We ran r2SCAN+SOC on TlInP$_{2}$ in R3m, #160 (remark: doubtful: it includes the strain energy of another functional's geometry) and found that its ΔH$_{f}$ is -0.11 eV/atom.
When a (100) slab of CsCNS in Pnma, #62 (slab thickness = 4.0 Å) is calculated with PBE0@PBE, the electron affinity (EA) is 1.01 eV.
Experimentally, Ga2O3 (β, monoclinic, C2/m) has a formation enthalpy of -1089.1 kJ/mol, or -2.2576 eV/atom. When alpha-gallium oxide is calculated with rSCAN (remark: doubtful: it includes the strain energy of another functional's geometry), the ΔH$_{f}$ is -2.08 eV/atom.
In the lab, MgAl2O4 (Fd-3m) shows a formation enthalpy of -2299.9 kJ/mol, or -3.4053 eV/atom (298 K). We ran DFT (PBEsol) on magnesium aluminate spinel in Fd-3m, #227 and found that its ΔH$_{f}$ is -3.05 eV/atom.
When a (111) slab of silicon-I (H-terminated 12.6 Å slab) is calculated with DFT-LDA, the electron affinity (EA) is 4.01 eV.
We ran r2SCAN meta-GGA on neutral C in an interstitial position in Zr$_{2}$TiN$_{3}$ in P2/m, #10 (24 atoms per supercell) and found that its electronic DOS in a window of about ±0.4 eV centered on the Fermi energy is 0.327 states/eV per atom.
When a (010) slab of TiCuAl$_{4}$ in Amm2, #38 (slab thickness = 5.9 Å) is calculated with DFT (PBE), the work function Φ is 4.23 eV.
We ran r2SCAN meta-GGA on the (001) surface of Ta2VC3 in Immm (4.6 Å film) (remark: doubtful: it includes the strain energy of another functional's geometry) and found that its surface energy per unit area is 3.73 J/m².
Experimentally, SnSe (orthorhombic (GeS-type, Pnma)) has an ionisation energy of 4.92 eV ((100) face, XPS secondary cut-off). We ran HSE06@PBE on a freestanding sheet of orthorhombic tin selenide in Pnma, #62 (2-layer) and found that its E$_{vac}$ − E$_{VBM}$ is 4.64 eV.
Experiment gives MoO3 (Pnma) an ionisation energy of 9.5 eV. We ran rev-vdW-DF2 on a sheet of α-MoO3 in Pnma (2 layers) and found that its E$_{vac}$ − E$_{VBM}$ is 8.67 eV.
When a (100) slab of ordered Si$_{0.5}$Ge$_{0.5}$ in Pmma, #51 (H-terminated 4.0 Å slab) is calculated with DFT (PBE), the excess energy per unit surface area vs. the bulk and free H$_{2}$ molecules is 0.221 J/m².
When a (110) slab of TiCoCu$_{2}$ in Pmmm, #47 (slab thickness = 8.7 Å) is calculated with revPBE (remark: doubtful), the electronic DOS in a window of about ±0.2 eV centered on the Fermi energy is 0.881 states/eV per atom and the largest single-site spin moment (m$_{max}$) is 0.967 μ_B.
We ran DFT (PBEsol) on TiNbSi$_{4}$ in F222, #22 and found that its volume per atom is 14.1 Å³/atom.
We ran PBE+D3(BJ) on a neutral Ti interstitial in HfTiSSe$_{3}$ in P3m1, #156 (24 atoms per supercell) and found that its maximum host-atom displacement Δr$_{max}$ is 0.105 Å.
We ran GFN1-xTB (tight binding) on a neutral C vacancy in Ge$_{7}$C in P-43m, #215 (32 atoms per supercell) and found that its electronic DOS in a window of about ±0.4 eV centered on the Fermi energy is 0.343 states/eV per atom.
We ran DFT (PBEsol) on MgCd$_{2}$O$_{3}$ in Cm, #8 and found that its volume per atom is 14.7 Å³/atom.
As measured, FeB (Pnma) has a volume of 8.23 Å³/atom (300 K, diffraction). We ran PET-OMat-S (machine-learned potential) on iron monoboride in I4$_{1}$/amd, #141 and found that its volume per atom is 8.0 Å³/atom.
We ran DFT (PBE) on a substitutional Hf impurity at the Ti site in TiSi$_{3}$C$_{4}$ in P-4m2, #115 (site fraction 1/4) (remark: doubtful: it includes the strain energy of another functional's geometry) and found that its substitutional energy is 0.32 eV.
We ran r2SCAN meta-GGA on a (10-10) slab of wurtzite aluminum phosphide (slab thickness = 13.4 Å) and found that its electron affinity (EA) is 3.81 eV.
We ran SevenNet-l3i5 (machine-learned potential) on BaCoNiAs$_{2}$ in I-4m2, #119 and found that its ΔH$_{f}$ is -0.65 eV/atom.
We ran DFT (PBE) on a substitutional Ga impurity at the Si site in beta-yttrium disilicate (25% Ga substitution) and found that its net spin magnetization integrated over the cell is 0.999 μ_B and its largest single-site spin moment (m$_{max}$) is 0.223 μ_B.
We ran GW (G0W0@PBE) on In$_{2}$AlGaS$_{6}$ in R3, #146 and found that its theoretical E$_{g}$ is 1.76 eV.
When a substitutional N impurity at the C site in TiTaC$_{2}$ in R-3m, #166 (site fraction 1/14) is calculated with r2SCAN meta-GGA, the unit-cell parameter a is 3.114 Å, the unit-cell edge length c is 15.21 Å, the average bond length at the dopant site (6 nearest neighbors) is 2.221 Å and the relative change in mean atomic volume is -0.341 %.
When the (001) surface of tetragonal WSi2 in I4/mmm (11.7 Å film) is calculated with DFT (PBE), the surface energy per unit area is 2.50 J/m².
We ran DFT (PBE) on a neutral Si vacancy (next to 2 Mo, 2 Nb, 5 Si and 1 W) in NbWMoSi$_{6}$ in Imm2, #44 (pure-element reservoirs, 27-atom supercell) and found that its E$_{f}$ is 2.95 eV.
When CoCO3 in R-3c is calculated with LDA+U (remark: not the ground state), the largest single-site spin moment (m$_{max}$) is 2.638 μ_B.
When a film with its surfaces parallel to the (001) planes of germanium dioxide (roughly 11 Å in thickness, outermost O sites occupied by Se) is calculated with r2SCAN meta-GGA, the E$_{vac}$ − E$_{VBM}$ is 6.63 eV.
We ran DFT (PBEsol) on Mn substituting for Fe in rhombohedral BiFeO3 in R3c (1 in 6) and found that its net spin magnetization integrated over the cell is 1 μ_B and its largest single-site spin moment (m$_{max}$) is 3.389 μ_B.
In the lab, WSSe (P3m1) shows an optical gap of 1.9 eV (film, 1 layer, 0 K, photoluminescence). We ran PBE+D3(BJ) on a freestanding sheet of 2H-WSSe (3-layer) and found that its theoretical E$_{g}$ is 0.40 eV.
We ran DFT (PBEsol) on a substitutional Br impurity at the Se site (site 1 of 2) in ordered GeS$_{0.5}$Se$_{1.5}$ in C2, #5 (+2% biaxial strain in the (100) plane ({001} in the parent tetragonal cell), 1/18 doping) and found that its net spin magnetization integrated over the cell is 0.977 μ_B and its largest single-site spin moment (m$_{max}$) is 0.079 μ_B.
We ran SevenNet-0 (machine-learned potential) on NaLiNb$_{2}$O$_{6}$ in R3, #146 and found that its volume per atom is 12.0 Å³/atom.
We ran DFT-LDA on TiWN in P3m1, #156 and found that its theoretical E$_{g}$ is 0.00 eV.